Computed values

When ordered Si₀.₅Ge₀.₅ (#51) (at 1.5 GPa) is calculated with Tersoff (force field), the atomic volume is 20.9 Å³/atom.
We ran PBEsol on SnSi₅Ge₆ (#8) (-0.5% uniaxial strain along [010]) and found that its atomic volume is 22.4 Å³/atom.
When WSSe (#164) is calculated with r²SCAN+rVV10, the atomic volume is 19.6 Å³/atom.
When CoMgO₂ (#166) (at 4 GPa) is calculated with rigid-ion Morse (force field), the atomic volume is 9.3 Å³/atom.
We ran MACE-MPA-0 (machine-learned potential) on ordered Sn₀.₅Ge₀.₅S₂ (#82) (+1.6% uniaxial strain along [100]) and found that its atomic volume is 27.6 Å³/atom.
We ran optB88-vdW on costibite CoSbS (#31) (-3% biaxial strain in the (100) plane) and found that its atomic volume is 16.7 Å³/atom. When unstrained CoSbS (Pmn21) is measured, the volume is 17.15 Å³/atom (diffraction).
We ran MACE-MPA-0 (machine-learned potential) on Ca2CoO2Cl2 (I4/mmm) and found that its atomic volume is 16.7 Å³/atom.
We ran LDA on Al3Ga3N4As2 (P3m1) and found that its atomic volume is 13.9 Å³/atom.
We ran PBE+D3(BJ) on Re2S3Te (P3m1) and found that its atomic volume is 18.6 Å³/atom.
When B2 MnZn (Pm-3m) is calculated with LDA, the atomic volume is 12.2 Å³/atom. In experiments on MnZn (Pm-3m), the volume is 14.47 Å³/atom (diffraction).
We ran rVV10 on PdPtTi₂Si₄ (#6) and found that its atomic volume is 16.0 Å³/atom.
We ran PBE on Nb₂ScRbO₆ (#121) and found that its atomic volume is 12.6 Å³/atom.